First-principles data

An atomically thin sheet of hexagonal GeI2 in P63mc, #186 (2 layers) was studied in HSEsol, where its calculated band gap equals 2.66 eV. In the lab, bulk GeI2 (P-3m1) shows a band gap of 2.59 eV (optical measurement).

Within DFT-HSE06, tetragonal V7Pt(100) in I4/mmm, #139 (10.5 Å film) is found to have a calculated band gap of 0.00 eV.